Compound, Space group, Functional, Result, experiment
OsO2 (osmium dioxide), C2/m, r²SCAN, enthalpy of formation -0.99 eV/atom, "OsO2 (P42/mnm): formation enthalpy = -1.022 eV/atom (298.15 K, solid-electrolyte emf with DSC heat capacity)"
BaMg2P2, Pnma, DD-r²SCANH with spin-orbit coupling, difference between the lowest direct and fundamental band gaps (E_dir − Eg) in DD-r2SCANH 0.00 eV, -